AlTeI7 (Pc) was studied in r2SCAN+D4, where its net spin moment equals 0.00 Bohr magnetons per atom.

Within DFT (r2SCAN), Mn2KO4 (P21/m, monoclinic) is found to have a largest site-resolved magnetic moment of 3.22 Bohr magnetons, a spontaneous magnetization of 0.00 T and an energy by which FM order is favored over the best competing order of -19 meV per magnetic atom.

Co2TiSc (Fm-3m, cubic) was studied in DFT (r2SCAN), where its shear modulus μ equals 77 GPa and its E-modulus equals 193 GPa.

K3NaFeCl6 (R-3c) was studied in r2SCAN+U+rVV10, where its density equals 2.43 g/cm3 and its formation energy ΔE_cp relative to the most competing phases equals -8 meV/atom. Experimentally, it has a density of 2.35 g/cm³ (rinneite, specific gravity).

CdCs2GeTe4 (I-42m, tetragonal) was studied in DFT (r2SCAN), where its formation energy from the elements equals -0.76 eV/atom.

Within r2SCAN+rVV10, KGeP (P63mc, hexagonal) is found to have a formation energy from the elements of -0.39 eV/atom.

Within the Hubbard-I limit (on PBEsol, with multiplets scaled to measurement), EuGeSbO6 (P312, trigonal) is found to have a charge transfer energy Δ_CT from the occupied bands to the 4f shell of 3.3 eV and a mean lanthanide oxidation state in the Hubbard-I limit of 3.

Ba2FeTiO6 (Pmmm) was studied in r2SCAN+U, where its largest site-resolved magnetic moment equals 3.84 Bohr magnetons, its spontaneous magnetization equals 0.37 T, its abs((N_↑ − N_↓)/(N_↑ + N_↓)) at E_F equals 92 % and its energy by which FM order is favored over the best competing order equals 21 meV per magnetic atom.

ordered Sr0.5Ca2.5P2 (P-3m1, trigonal) (element: Sr) was studied in PBEsol, harmonic, where its one-dimensional root mean square displacement of strontium atoms at 298 K (PBEsol) equals 0.116 angstrom.

FeLa3SrLiO8 (Amm2, orthorhombic) was studied in r2SCAN+U, where its formation energy from the elements equals -3.08 eV/atom.

Within DFT (r2SCAN), CrNiRbF6 (F-43m, cubic) is found to have a density of 4.18 g/cm3 and an E_coh of 4.38 eV/atom.

Within hybrid DFT (HSE06), WGdSrKO6 (F-43m, cubic) is found to have a calculated band gap E_g of 3.90 eV.